Benchmark for CoC4N2H4Cl2 (Cmmm)

Volume
- calculated, rVV10: 11.04 Å³/atom
- calculated, r2SCAN+rVV10: 11.26 Å³/atom
- calculated, DFT (r2SCAN): 11.8 Å³/atom
- experiment: 11.60 Å³/atom (180 K, diffraction)